First-principles data

Within DFT-PBEsol, tetragonal Ba2ZrTiO6 (P4/mmm, #123) (+2.25% shear strain between [001] and [100]) is found to have a mean electron effective mass of 0.59 electron masses. Within DFT-PBEsol, trigonal GaBNSb (P3m1, #156) is found to have a lattice constant a of 3.446 Å, a lattice constant c of 5.833 Å, a density of 5.986 g/cm³, a mean distance to the nearest neighbour of 1.856 Å, a shortest distance from B to its first shell of neighbours of 1.555 Å and a longest distance from B to its first shell of neighbours of 1.555 Å. orthorhombic ZrHfNbN3 (Imm2, #44) was studied in DFT-PBE, where its density of states within about 0.2 eV of the Fermi level equals 0.319 states/eV per atom. Sr2MoO4 (I4/mmm) (on the lattice of Sr2VO4) was studied in DFT-PBE, where its mean distance to the nearest neighbour equals 2.096 Å and its mean distance from the Mo site to its 6 nearest neighbours equals 1.976 Å. Within revPBE, trigonal HfTiN2 (P-3m1, #164) is found to have a density of states at the Fermi level of 0.409 states/eV per atom and a mean Fermi velocity of 4.134 10⁵ m/s. zinc-blende AlP (F-43m) (+3.38% shear strain between [110] and [001]) was studied in RPBE, where its energy relative to the unstrained cell equals 4.550 meV/atom and its shear stress equals 2.021 GPa. InGaO3 (Cm) was studied in DFT-PBEsol, where its mean electron effective mass equals 0.18 electron masses. monoclinic InGaAl2O6 (Cm, #8) (+0.75% shear strain between [001] and [010]) was studied in PBEsol+D3(BJ), where its calculated smallest direct gap equals 2.166 eV. orthorhombic W2MoO9 (Cmmm, #65) (+0.5% biaxial strain in the (001) plane) was studied in MACE-MPA-0 (machine-learned potential), where its volume equals 15.8 Å³ per atom. hexagonal CaCdAsBr (P-6m2, #187) was studied in MACE-MPA-0 (machine-learned potential), where its shear modulus (Hill average) equals 7.97 GPa, its Young's modulus (Hill average) equals 22.38 GPa, its elastic constant C11 equals 55.26 GPa, its elastic constant C12 equals 50.41 GPa, its elastic constant C13 equals 13.55 GPa and its elastic constant C33 equals 86.92 GPa. Within DFT-PBE, trigonal BaSr2MgGe2O8 (P-3m1, #164) is found to have a lattice constant a of 5.684 Å, a lattice constant c of 7.191 Å, a density of 5.036 g/cm³, a mean distance to the nearest neighbour of 1.951 Å, a shortest distance from Ba to its first shell of neighbours of 2.859 Å and a longest distance from Ba to its first shell of neighbours of 2.859 Å. rhombohedral Ge2Si3 (R3m, #160) (+1.2% biaxial strain in the (0001) plane) was studied in DFT-PBE, where its calculated band gap equals 0.45 eV. trigonal Li2AgF3 (P-3m1, #164) was studied in DFT-PBE, where its volume equals 10.4 Å³ per atom. tetragonal YSbO4 (I4_1/amd, #141) was studied in HSE06@PBE, where its calculated band gap equals 4.28 eV. orthorhombic Hf3TiVN5 (Imm2, #44) (+1% uniaxial strain along [010]) was studied in DFT-PBEsol (remark: doubtful), where its density of states within about 0.2 eV of the Fermi level equals 0.544 states/eV per atom. Within DFT-PBE, tetragonal Ti4IrPd3 (P4/mmm, #123) (remark: doubtful: it includes the strain energy of another functional's geometry) is found to have a formation energy of -0.55 eV per atom. Within RPBE, lonsdaleite (C) (P63/mmc) is found to have a volume of 5.8 Å³ per atom. Experimentally, it has a volume of 5.66 Å³/atom (diffraction). Within DFT-HSE06, trigonal zinc germanium nitride (P3m1, #156) (on the lattice of ZnSiN2) is found to have a calculated smallest direct gap of 1.014 eV. Experiment gives unstrained ZnGeN2 (Pna21) a band gap of 3.2 eV. Within r2SCAN+D4, monoclinic antimony tribromide (C2/m, #12) (-0.8% uniaxial strain along [100]) is found to have a volume of 34.1 Å³ per atom. Experimentally, unstrained SbBr3 (P212121) has a volume of 34.39 Å³/atom (diffraction). Within DFT-r2SCAN, cubic Pt3Ge (Fm-3m, #225) (at 15 GPa) is found to have a density of states within about 0.2 eV of the Fermi level of 0.508 states/eV per atom, a mean Fermi velocity of 7.143 10⁵ m/s, an elastic constant C11 of 275.4 GPa, an elastic constant C12 of 305.0 GPa and an elastic constant C44 of 3.83 GPa. TiPtSe4 (P2/m) (at 2 GPa) was studied in r2SCAN+D3(BJ), where its lattice constant a equals 5.691 Å, its lattice constant b equals 3.626 Å, its lattice constant c equals 6.059 Å, its density equals 7.426 g/cm³, its mean distance to the nearest neighbour equals 2.522 Å and its shortest distance from Pt to its first shell of neighbours equals 2.508 Å. trigonal HfMoN2 (P-3m1, #164) was studied in DFT-PBEsol, where its formation energy equals -1.14 eV per atom. Within PET-OMAD-S+D3(BJ) (machine-learned potential), brookite (titanium dioxide) (-1.5% uniaxial strain along [010]) is found to have a volume of 10.4 Å³ per atom. Experiment gives unstrained TiO2 (Pbca) a volume of 10.72 Å³/atom (diffraction). Within DFT-r2SCAN, a sheet of ZrCl (+1.6% biaxial strain in its plane) (remark: doubtful) is found to have a work function of 3.66 eV. LuGaO3 (P3m1) (-2.4% biaxial strain in the (0001) plane) was studied in MACE-MPA-0+D3(BJ) (machine-learned potential), where its energy relative to the unstrained cell equals 15.05 meV/atom and its mean in-plane stress, positive in tension equals -8.573 GPa. Within rSCAN, alpha-sodium manganese dioxide is found to have a largest spin moment on one atom of 3.660 μB. In experiments on NaMnO2 (C2/m), the ordered moment is 2.92 μB (for Mn). Within WC, orthorhombic WMo2N3 (Cmc2_1, #36) (at 5 GPa) is found to have a density of states within about 0.4 eV of the Fermi level of 0.461 states/eV per atom. Within DFT-PBEsol, monoclinic Si2CO6 (C2, #5) is found to have a mean electron effective mass of 0.53 electron masses. Within DFT (LDA), cubic CsO4Cl (-1% uniaxial strain along [110]) (remark: doubtful) is found to have a hole mass (harmonic mean over directions) of 2.617 m_e. Within AM05, rock-salt tantalum carbide is found to have a volume of 10.9 Å³ per atom. When it is measured, the volume is 11.04 Å³/atom (diffraction). TaNbN2 (P-6) was studied in DFT-PBEsol, where its lattice constant a equals 5.186 Å, its lattice constant c equals 5.783 Å, its density equals 11.16 g/cm³ and its mean distance to the nearest neighbour equals 2.074 Å. orthorhombic BaBiO2Cl (Cmcm, #63) (-2% biaxial strain in the (001) plane) was studied in DFT (LDA), where its calculated band gap equals 3.24 eV. Measurements on unstrained BaBiO2Cl (Cmcm) find a band gap of 3.71 eV (powder, UV-vis diffuse reflectance).